Crystal  Space group  Theory  Intrinsic resistivity at 300 K [uOhm cm]  lab value
A15 V3Ir  Pm-3n  PBEsol + spin-orbit coupling  27  -
NdRh2P2  P4/nmm  r²SCAN  49  -
Ca2Zn3Ga  Cm  r²SCAN  24  -
Ta4Nb  I4/m  PBEsol + spin-orbit coupling  19  -
Sr2Pd6As3  P-62m  r²SCAN  27  -
Pt5HgP  P4/mmm  PBEsol + spin-orbit coupling  22  -
Zr2ZnN  Cmcm  r²SCAN  75  -
L12 FePt3  Pm-3m  GGA-PBEsol  22  -
BaPd4B  Pnma  r²SCAN  25  -
Fe4CoGe2  R-3m  GGA-PBEsol  20  -
BaIrGe3  I4mm  r²SCAN  29  -
half-Heusler HfRuSb  -  r²SCAN  51  -
HfGe2  Cmcm  PBEsol + spin-orbit coupling  31  resistivity 170 μΩ cm (polycrystal, 293 K, four-probe)
Ta4WMo  P4/mmm  PBEsol + spin-orbit coupling  12  -
Li4Ba  P6_3/mmc  r²SCAN  50  -
Ru2Si  Pnma  r²SCAN  39  -
Sc2GaN  R-3m  r²SCAN  31  -
Pd4S  P-42_1c  r²SCAN  58  -
Hf2NbC3  P-3m1  r²SCAN  26  -
YPtAs  P63/mmc  PBEsol + spin-orbit coupling  52  -
Zr4CuP  P4/mcc  r²SCAN  65  -
TmCu2Ge2  I4/mmm  r²SCAN  13  -
CaLaAgSi3  Fmmm  r²SCAN  61  -
EuAg2Si2  I4/mmm  GGA-PBEsol  12  -
body-centered cubic Ta  -  r²SCAN  14  resistivity 13.1 μΩ cm (bcc)
Fe6Ge2B  P-62m  GGA-PBEsol  23  -
CaPdSi  P2_1/c  r²SCAN  68  -
alpha2-Ti3Ga  -  r²SCAN  51  -
Fe2MnSi  Fm-3m  GGA-PBEsol  90  -
LaIn3  Pm-3m  r²SCAN  18  resistivity 15.7 μΩ cm (AuCu3 type, single crystal, 300 K, four-probe dc)
SnNb3S6  P6_322  PBEsol + spin-orbit coupling  55  -
LuZnSn2  P4/nmm  PBEsol + spin-orbit coupling  25  -